compound & symmetry & functional & calculated minimum direct band gap [eV] & observed \\
\hline
tin titanium oxide (Sn$_{2}$TiO$_{4}$) & P4$_{2}$/mbc, tetragonal & B3LYP & 2.657 & optical gap 1.5 eV (roughly, the onset of the photovoltage, at an unstated temperature, by surface photovoltage spectroscopy, on a powder) \\
InSb$_{3}$STe$_{5}$ & Cm, monoclinic & DD-r2SCANH & 0.698 & - \\